{"compound": "CdCl2-type NiCl₂", "space_group": "R3̄m, No. 166", "method": "revPBE+U", "magnetic moment [Bohr magnetons per atom]": 0.7}
{"compound": "InGa4AlSb6", "space_group": "Cm", "system": "+3% biaxial strain in the (001) plane", "method": "DFT (LDA)", "strain energy per atom [meV atom⁻¹]": 14.75, "average in-plane stress (σ_xx + σ_yy)/2 (tensile > 0) [GPa]": 2.668}
{"compound": "perovskite ZnNaF₃", "system": "+1.5% biaxial strain in the (001) plane", "method": "DFT (PBEsol)", "calculated VBM–CBM gap [eV]": 3.6}
{"compound": "BiLiK₂Cl₆", "space_group": "P4/mmm, No. 123", "method": "PBEsol+D3(BJ)", "directionally averaged hole effective mass (harmonic mean) [m₀]": 0.218}
{"compound": "CsCl-type AgLi", "method": "DFT (PBE)", "formation enthalpy [eV per atom]": -0.2}
{"compound": "Ti3W3Zn4", "space_group": "Amm2", "method": "LAK", "remark": "doubtful: it includes the strain energy of another functional's geometry", "formation enthalpy [eV per atom]": 0.2}
{"compound": "BiSbSe₂Te", "space_group": "R3m, No. 160", "method": "GW (G0W0 from PBE)", "remark": "doubtful: the gap is so narrow that the bands may be crossed or inverted", "calculated direct band gap [eV]": 0.107, "expt.": "BiSbSe2Te (tetradymite solid solution, R-3m): band gap = 0.3 eV (77 K, scanning tunneling spectroscopy)"}
{"compound": "Al₂BiLaO₆", "space_group": "R32, No. 155", "method": "revPBE", "volume [Å^3/atom]": 11}